Computed values

formula  space group  theory  result  experiment
LiOCN  #8  r2SCAN+rVV10  crystallographic density Dx 1.98 g cm⁻³; cohesive energy 5.34 eV per atom  -
spinel CdCr₂O₄  -  DFT (r2SCAN)  cell volume per atom 11.4 A^3/atom  volume = 11.34 Å³/atom (diffraction)